{"formula": "CaFeIrGe₂", "sg": "F222", "case": "atomic ordering with F222 symmetry", "xc": "r2SCAN", "volume [Å³ per atom]": 17.6}
{"formula": "Fe5Pt2PdNi2", "sg": "P4/mmm", "case": "+2.4% biaxial strain in the (100) plane", "xc": "MACE-MPA-0 (machine-learned potential)", "volume [Å³ per atom]": 13.6}
{"formula": "LiCrO₂", "sg": "C2/m", "case": "ε_biax = -0.75% in the (001) plane", "xc": "PBEsol", "volume [Å³ per atom]": 8.4, "experiment": "unstrained LiCrO2 (R-3m): volume 8.76 Å³/atom (diffraction)"}
{"formula": "Pd₅AuSb", "sg": "P4/mmm", "xc": "r2SCAN", "volume [Å³ per atom]": 17.1}
{"formula": "ZrTa₅B₆", "sg": "C2/m", "case": "ε_biax = +1% in the (001) plane", "xc": "PET-MAD-S 1.6 (machine-learned potential)", "volume [Å³ per atom]": 12.7}
{"formula": "NbWTe₅", "sg": "P2₁/m", "xc": "r2SCAN+rVV10", "volume [Å³ per atom]": 27.6}
{"formula": "Cu2ZnGaTe4", "sg": "I-4", "case": "+0.5% uniaxial strain along [100]", "xc": "HSE06", "volume [Å³ per atom]": 27.3}
{"formula": "Pt₂Zn₄GaSi", "sg": "P6̄2m", "xc": "PET-MAD-S 1.6 (machine-learned potential)", "volume [Å³ per atom]": 15.3}
{"formula": "Hg₅ZnSTe₅", "sg": "P3m1", "xc": "r2SCAN", "volume [Å³ per atom]": 32.7}
{"formula": "LaAu2CdGa2", "sg": "P-3m1", "case": "+3% uniaxial strain along [0001]", "xc": "PBEsol", "volume [Å³ per atom]": 20.8}
{"formula": "TiCoNiAl", "sg": "P4₂22", "xc": "HSE06", "volume [Å³ per atom]": 12.3}
{"formula": "LiAlTe2", "sg": "I-42d", "xc": "SevenNet-0 (machine-learned potential)", "volume [Å³ per atom]": 30.8}